First-principles data

Formula	Symmetry	Theory	Average volume per atom [A^3/atom]	experiment
Hf<sub>5</sub>NiRu<sub>4</sub>	P4/mmm	DFT (r2SCAN)	16.7	-
O<sub>19</sub>Si<sub>8</sub>Tl<sub>2</sub>Zn<sub>2</sub>	C2	DFT (r2SCAN)	13.6	-
C6H12N4OS	P-1	r2SCAN+rVV10	8.8	volume 9.28 Å³/atom (100 K, diffraction)
AsIYb<sub>2</sub>	R-3m	r2SCAN+rVV10	28.2	-
FeV<sub>3</sub>	Fm-3m	DFT (r2SCAN)	12.6	-
Cs2KPaS4	P2/m	r2SCAN+rVV10	31.9	-
Cr<sub>2</sub>MnNa<sub>2</sub>O<sub>6</sub>	C2/m	r2SCAN+U	10.9	-
La<sub>3</sub>Pd<sub>4</sub>Sn<sub>4</sub>	Immm	DFT (r2SCAN)	23.4	-